Calculations on N3 O4 Sc3 Si2 (space group I-4m2) (under an applied pressure of 7.5 GPa) with DFT (r2SCAN) yield a calculated smallest valence-to-conduction band gap at the same k-point of 2.676 eV.

Calculations on rock-salt hafnium(IV) carbide ((110) in-plane biaxial strain of +1%, no out-of-plane cell relaxation) with DFT (PBEsol) yield an average nearest-neighbour interatomic distance of 2.314 Å, a shortest C nearest-neighbour distance of 2.314 Å and a longest C–neighbour distance in the first coordination sphere of 2.326 Å.

With DFT (r2SCAN), we obtain for hcp Re (space group P63/mmc) (at 5 GPa) a near-Fermi-level density of states (DOS, window half-width ≈ 0.2 eV) of 0.790 states/eV per atom, a mean carrier speed at the Fermi energy of 5.809 10⁵ m/s and a m.p. of 3208 K. As measured, Re (P63/mmc) at ambient pressure has a melting point of 3175 °C, or 3448 K.

With SevenNet-l3i5 (machine-learned potential), we obtain for Ag1 La3 S7 Si1 (space group P63) (-1% (0001) biaxial strain) a strain energy per atom of 1.368 meV/atom and an average in-plane stress (σ_xx + σ_yy)/2 (tensile > 0) of -0.946 GPa.

Calculations on body-centered cubic elemental lithium (starting from the I-43d structure) with PET-MAD-S 1.6 (machine-learned potential) yield an average volume per atom of 21.4 Å^3/atom. Experiment gives it a volume of 21.05 Å³/atom (20 K, diffraction).

With DFT (PBE), we obtain for FePd2Pt (space group Pmmm) a near-Fermi-level density of states (DOS, window half-width ≈ 0.2 eV) of 0.925 states/eV per atom, a mean carrier speed at the Fermi energy of 3.301 10⁵ m/s, a spin polarization around the Fermi energy of -31.44 % and a largest on-site spin moment of 3.145 μ_B.

With rigid-ion Morse (force field), we obtain for Mg4 O8 Si1 Sn1 (space group F-43m) (remark: without LO-TO splitting) an ω_max(Γ) of 894 cm^-1.

Calculations on CsCl-type ScRu (uniaxial strain ε = -3.6% along [001]) with MACE-MPA-0 (machine-learned potential) (remark: without LO-TO splitting) yield an ω_max(Γ) of 178 cm^-1.

Calculations on Al3 In2 N5 (space group R-3m) with DFT (r2SCAN) yield a calculated smallest valence-to-conduction band gap at the same k-point of 2.922 eV.

Calculations on Mo1 W1 (space group R-3m) with MACE-MPA-0 (machine-learned potential) yield a formation energy of 0.39 eV atom⁻¹.

With hybrid DFT (HSE06), we obtain for HgZnSe2 (space group P63mc) a calculated energy gap of 0.42 eV.

Calculations on Al3 Ga1 N4 (space group P-4m2) (under an applied pressure of 20 GPa) with DFT (PBEsol) yield a static dielectric constant of 8.1.

With WC, we obtain for defect chalcopyrite mercury selenogallate ((110) in-plane biaxial strain of -3%, no out-of-plane cell relaxation) a m_h* (harmonic average over directions) of 0.227 m0.

Calculations on GaAlN2 (space group Pm) (-1.5% biaxial strain in the (100) plane) with PET-OMat-S+D3(BJ) (machine-learned potential) yield a strain energy per atom of 7.567 meV/atom and an average in-plane stress (σ_xx + σ_yy)/2 (tensile > 0) of -9.311 GPa.

With DFT (PBE), we obtain for Mo1 O8 Si1 Ta2 (space group P-4m2) a formation energy of -2.03 eV atom⁻¹.

With DFT-LDA, we obtain for Ge1 Ru3 (space group Pm-3m) (with the lattice vectors of Fe3Ge) a near-Fermi-level density of states (DOS, window half-width ≈ 0.2 eV) of 1.275 states/eV per atom and a mean carrier speed at the Fermi energy of 3.338 10⁵ m/s.

Calculations on C1 Ge1 Pb1 Sn1 (space group P3m1) with DFT (PBEsol) yield a formation energy of 0.88 eV atom⁻¹.

With DFT (PBE), we obtain for In1 N3 Sc2 (space group P-3m1) (-1.2% (0001) biaxial strain) (remark: without LO-TO splitting) an ω_max(Γ) of 619 cm^-1.

With PBE+D3, we obtain for CuAu-ordered Ga2PAs (+0.8% (001) biaxial strain) an average volume per atom of 22.2 Å^3/atom.

Calculations on rutile titanium(IV) oxide ((001) in-plane biaxial strain of -3%, no out-of-plane cell relaxation) with DFT (PBEsol) yield a m_h* (harmonic average over directions) of 1.881 m0, a strain energy per atom of 32.29 meV/atom and an average in-plane stress (σ_xx + σ_yy)/2 (tensile > 0) of -17.12 GPa. In the lab, unstrained TiO2 (anatase, I41/amd) shows a hole mass of 0.8 m_e.

Calculations on Ge1 N2 Si1 (space group P-6m2) with DFT (PBEsol) (remark: doubtful: it includes the strain energy of another functional's geometry) yield a formation energy of 0.20 eV atom⁻¹.

Calculations on Na2CO3 (space group C2/m) (-2.4% biaxial strain in the (001) plane) with DFT (PBEsol) yield a calculated smallest valence-to-conduction band gap at the same k-point of 3.838 eV.

With PBE+U, we obtain for Eu1 K2 Sb2 Zn1 (space group Pmc21) a formation energy of -0.58 eV atom⁻¹.

Calculations on A15 Ti3Pt with DFT (r2SCAN) yield a near-Fermi-level density of states (DOS, window half-width ≈ 0.2 eV) of 1.142 states/eV per atom.

With SevenNet-l3i5 (machine-learned potential), we obtain for S3 Se2 Te2 Zn7 (space group Imm2) a bulk modulus B_0 of 57 GPa.

Calculations on Al4 As3 P1 (space group Pc) with DFT (PBE) yield an average volume per atom of 22.9 Å^3/atom.

With PET-MAD-S 1.6 (machine-learned potential), we obtain for Mo2 N3 W1 (space group P-3m1) an average volume per atom of 10.0 Å^3/atom.

Calculations on O3 Pb1 Sn2 (space group P21/m) with PBE+D3(BJ) yield a calculated smallest valence-to-conduction band gap at the same k-point of 1.580 eV.

With DFT (r2SCAN), we obtain for Mo5 W3 (space group Cmm2) (+3.6% strain along [100], no Poisson relaxation) a near-Fermi-level density of states (DOS, window half-width ≈ 0.2 eV) of 0.561 states/eV per atom, a strain energy per atom of 28.57 meV/atom and a longitudinal stress in uniaxial tension (+) or compression (−) of 16.13 GPa.

Calculations on AlTaO4 (space group Cmmm) with MACE-MPA-0 (machine-learned potential) yield a bulk modulus B_0 of 202 GPa.

With DFT (PBEsol), we obtain for LaGa2 (space group P6/mmm) an elastic stiffness coefficient c13 of 40.08 GPa, an elastic stiffness coefficient c33 of 105.7 GPa, an elastic stiffness coefficient c44 of 60.15 GPa, a Poisson's ratio from the Hill-averaged bulk and shear moduli of 0.195, a polycrystalline P-wave velocity of 4.727 km/s and a transverse elastic wave velocity in the polycrystal of 2.909 km/s.

Calculations on S3 Se1 Ti2 (space group P3m1) (-2.4% (0001) biaxial strain) with r²SCAN+rVV10 yield a near-Fermi-level density of states (DOS, window half-width ≈ 0.2 eV) of 0.229 states/eV per atom.